Computed values

Within hybrid DFT (HSE06), BaAl2HfO6 (#15) is found to have a computed band gap of 6.4 eV. Within hybrid DFT (HSE06), Ba2ZnTeO6 (#225) is found to have a computed band gap of 2.8 eV. In the lab, Ba2ZnTeO6 (12-layer polytype, R-3m) shows a band gap of 3.52 eV (powder, UV-visible absorption). MgPdTeO6 (#149) was studied in r2SCANh, where its computed band gap equals 2.9 eV. Mg2Sb4SiI8 (P3m1) was studied in hybrid DFT (HSE06), where its computed band gap equals 1.4 eV.